DFT results

According to G₀W₀@r2SCAN (with r2SCAN's spin-orbit coupling added), Ca₂I₂O₇ (space group C2/m, #12) has a computed minimum direct band gap (G0W0+SOC) of 5.11 eV and a computed ΔE_g (direct minus fundamental, SOC-corrected G0W0) of 0.07 eV.

According to r²SCAN, RbHg2F6 (space group Fm-3m) has a net magnetic moment μ of 0.00 μB per atom.

At the r2SCAN+U level, VBrF (space group I41md) shows a crystal density of 4.02 g cm⁻³.

At the GGA-PBE level, Au₃USi (space group I4mm, #107) shows a crystal density of 14.15 g cm⁻³, a ΔE vs. competing phases of 54 meV atom⁻¹, a crystal binding energy relative to isolated atoms of 4.17 eV/atom and an electronic DOS g(E_F) of 1.09 per eV per atom.

At the r²SCAN level, B2 TiCo (space group Pm-3m) shows a compression modulus of 160 GPa. Measurements on it find a bulk modulus of 154 GPa.

According to r²SCAN, YAg₂Te₂I (space group R3m, #160) has a net magnetic moment μ of 0.00 μB per atom.

At the r2SCAN+rVV10 level, BeHF (space group P2₁/c, #14) shows an average volume per atom of 9.6 Å3/atom.

According to GGA-PBE, Sr₂XeO₆ (space group P2₁/c, #14) has a crystal density of 4.57 g cm⁻³, a ΔE vs. competing phases of 237 meV atom⁻¹ and a crystal binding energy relative to isolated atoms of 3.45 eV/atom.

At the r2SCANh level, BiCaLi (space group F4̄3m, #216) shows an average volume per atom of 31.4 Å3/atom.

According to r²SCAN, Ag₈Mg₅ (space group I4/m, #87) has a heat of formation of -0.13 eV/atom.

According to GGA-PBE, ordered Ta₀.₂₅Nb₀.₇₅B (space group Pmm2, #25) has a net magnetic moment μ of 0.00 μB per atom.

According to HSE, AuCoCl₃ (space group R3̄c, #167) has a computed lowest direct bandgap of 3.13 eV.

According to HSE, VMgO₂ (space group R3̄m, #166) has a computed E_gap of 3.17 eV.

At the r2SCAN+rVV10 level, Cu₂NaSb₂ (space group P4/nmm, #129) shows a G-modulus of 8 GPa and an E of 24 GPa.

According to r2SCAN+rVV10, MnLu₂O₂I₄ (space group P4̄m2, #115) has a computed lowest direct bandgap of 2.47 eV.

At the r2SCAN+rVV10 level, FeTlI₃ (space group Pnma, #62) shows a site magnetic moment (max.) of 3.50 μ_B, a μ_0M_s of 0.00 T and a ferromagnetic stabilization energy relative to the lowest competing magnetic order of -8 meV per magnetic atom.